Computed values

crystal & space group & system & experiment & functional & remark & result \\
\hline
NiHf2O6 & P2_1/c & - & - & r²SCAN+U & - & magnetization M 0.00 μB/atom \\
beta-silver bismuth diselenide & - & - & volume 24.77 Å³/atom (diffraction) & r²SCAN+rVV10 & - & volume 24.4 Å^3/atom \\
NbCrMnGaC2 & P-6m2 & - & - & PBEsol & - & ΔEf -0.31 eV/atom \\
O3-LiMoO2 & - & - & - & r²SCANh & - & ρ 6.37 g/cc; formation energy ΔEcp relative to the most competing phases 129 meV per atom \\
MnIr4Ga & P-3m1 & - & - & r2SCAN & - & magnetization M 0.00 μB/atom \\
MnRh3Sb4 & C2/c & - & - & r²SCAN+rVV10 & - & ΔEf -0.45 eV/atom \\
Ti3SiO & Cmcm & - & - & r2SCAN & - & magnetization M 0.00 μB/atom \\
Cd4MnFe4Al6S20 & I-42m & - & - & r2SCAN & the magnetic order is undecided & magnetization M 0.14 μB/atom \\
Pd8Si & C2/m & - & - & r2SCAN & - & ΔEf -0.27 eV/atom \\
MgCd3S4 & I-42m & light: 450, lifetime: 1, gap: HSE06, bands: semilocal & - & a photovoltaic cell's simulation (drift-diffusion, with HSE06's gap and AMSET on r²SCAN's bands) & - & PCE under a 450 nm laser 62.1 %; Voc (450 nm laser) 2.15 V; short-circuit responsivity under a 450 nm laser 355 mA/W; PV cell fill factor under monochromatic laser light at 450 nm 81 % \\
ScZn2Ga & Cm & - & - & r2SCAN & - & volume 16.8 Å^3/atom \\
NiAl3O6 & P1 & - & - & HSE06 & - & calculated Eg^dir 2.43 eV \\
TeO2 & P42/mnm & - & TeO2 (alpha-TeO2 (paratellurite), P41212): smallest direct gap 3.79 eV (powder, diffuse reflectance spectroscopy) & HSE06 & - & calculated Eg^dir 1.08 eV \\
TlBi2AsTe2 & P-3m1 & - & - & r²SCAN+rVV10 & - & calculated Eg^dir 0.27 eV \\
SrCrTiO6 & P-1 & no spin & - & r2SCAN & - & calculated Eg^dir 2.80 eV \\
CrMoO3 & R-3 & - & - & r²SCAN linear response, Monte Carlo & - & Néel temperature from linear-response theory 827 K \\
Ca11Fe2O14 & P-3m1 & - & - & r²SCAN+U & - & G-modulus 74 GPa; Young's modulus (Y) 185 GPa \\
Mn2CoIrSi2 & Pmn2_1 & - & - & r2SCAN & - & volume 13.2 Å^3/atom \\
K9Co7O16 & P2 & transition: Curie & - & r²SCAN+U fit to orders & - & mean-field TC from exchange constants fitted to the energies of magnetic configurations 895 K; Weiss constant from a fit to ordered spin states -941 K; spin-wave bandwidth (total-energy mapping method) 147 meV; spin-wave stiffness constant from a fit to the energies of magnetic configurations 847 meV Å² \\
MgMn4Te5 & I4/mmm & - & - & r²SCAN+rVV10 & - & ρ 5.19 g/cc; formation energy ΔEcp relative to the most competing phases 78 meV per atom; E_coh per atom 3.40 eV/atom \\
KPb4B3N6 & Im-3m & - & - & r2SCAN & - & G-modulus 37 GPa; Young's modulus (Y) 96 GPa \\
Ca3MoO5 & Cc & - & - & HSE06 & - & volume 13.1 Å^3/atom \\
ScInHfS5 & Cm & - & - & r²SCAN+rVV10 & - & calculated band gap 1.74 eV \\
LiNbFe2P2 & P4mm & - & - & r2SCAN & - & ΔEf -0.62 eV/atom \\